Simulation summary

Sc3Zn (space group Pm-3m) by optPBE-vdW => mean density of states in a window of roughly ±0.2 eV centred on EF 1.555 states/eV per atom, average band velocity magnitude at EF 1.660 10⁵ m/s, modulus of rigidity (Hill average) 33.68 GPa, VRH-averaged elastic modulus E 85.00 GPa, elastic tensor component C11 95.40 GPa, elastic tensor component C12 41.58 GPa
C4H4N6Te5 (space group P21/c) by HISS+SOC => average electron effective mass 2.99 m₀
Zr2HfS2Se4 (space group P3m1), +1.5% biaxial strain in the (0001) plane by PBEsol0 => strong-absorption onset (α = 10 μm⁻¹) 2.700 eV, reflectance at 589 nm 27.70 %, 589 nm refractive index 3.222, k at 589 nm 0.000, 193 nm refractive index 2.602, k at 193 nm 1.782
FePbTeO6 (space group P-31m) by r2SCAN (remark: doubtful) => mean density of states in a window of roughly ±0.4 eV centred on EF 0.297 states/eV per atom, spin polarisation near the Fermi level -75.24 %, maximum local spin moment 1.939 μ_B, energy relative to the ordered P312 structure 158.7 meV per atom
ordered Mg0.4Cd0.6Se0.8Te0.2 (space group Imm2) by HSE06 => formation energy -0.95 eV per atom
Sc2Fe2Ge3 (space group Cmcm) by r2SCAN => density 6.007 g cm⁻³, mean NN distance 2.538 Å, cell parameter a 4.034 Å, b lattice parameter 17.00 Å, lattice constant c 6.762 Å, mean bond length between the Fe site and its 10 nearest neighbours 2.660 Å
Cs2Sn2STe2 (space group C2/m) by r2SCAN => first-shell ⟨d⟩ at the Sn site 2.565 Å
Ag7Pb3 (space group C2/m), at 7.5 GPa by PBEsol => mean density of states in a window of roughly ±0.2 eV centred on EF 0.290 states/eV per atom
Y3PdNiCuSi3 (space group P-6) by HSE06 => mean density of states in a window of roughly ±0.2 eV centred on EF 0.228 states/eV per atom
C6H12Se2 (space group P-1), at 2 GPa by r²SCAN+D3(BJ)-ATM (remark: doubtful) => mh* (harmonic average over directions) 3.362 m₀
MnPtFe6 (space group P-6m2) by r2SCAN => atomic volume 13.1 Å³ per atom
Cd7S5SeTe (space group R3m) by MACE-MPA-0 (machine-learned potential) => atomic volume 22.3 Å³ per atom
Cs2UO2Cl4 (space group C2/m), under biaxial strain of +2.25% in the (001) plane by PBEsol (remark: without LO-TO splitting) => maximum zone-center phonon frequency (no LO-TO splitting) 887 cm^-1 [experiment: unstrained Cs2UO2Cl4 (C2/m): highest zone-centre phonon = 922 cm⁻¹ (infrared spectroscopy)]
CuCoCl3 (space group Cmc21) by r²SCAN+D3(BJ) => formation energy -0.80 eV per atom
LaCoNb2O7Cl (space group P4/mmm) by PET-OMat-S (machine-learned potential) => min. optical phonon freq. at Γ (imag. as negative) -119.0 cm^-1
CdIrLi2 (space group I4/mmm) by LDA => atomic volume 13.7 Å³ per atom
S (space group P-1) by PBEsol+D3 => theoretical band gap Eg 2.16 eV [experiment: S (orthorhombic, Fddd): band gap = 2.6 eV]
InAlAs2 (space group P3m1), -1% biaxial strain in the (11-20) plane by r2SCAN (remark: without LO-TO splitting) => maximum zone-center phonon frequency (no LO-TO splitting) 357 cm^-1
BaZrN2 (space group P4/nmm), uniaxial strain ε = +3% along [001] by r²SCAN+rVV10 => atomic volume 18.4 Å³ per atom
In2Se (space group P63/mmc) by BEEF-vdW (remark: doubtful: it includes the strain energy of another functional's geometry) => ΔE (vs. Pnnm phase) -51.04 meV per atom
CePd2Zn3 (space group P6/mmm) by PBEsol+SOC => mean density of states in a window of roughly ±0.4 eV centred on EF 1.685 states/eV per atom, maximum local spin moment 0.586 μ_B, maximum absolute m_orb over all atomic sites 0.442 μ_B
Cu2SO3 (space group P21/c), under biaxial strain of +1.6% in the (010) plane by PBEsol => theoretical band gap Eg 1.75 eV
Mg2AsN3 (space group Cmc21), [100]–[001] shear strain: +3.38% by HSE06+BSE => median ħω of optical transitions 7.793 eV
Ba3RhC3N3 (space group P63/m), at 8 GPa by PBEsol => atomic volume 18.6 Å³ per atom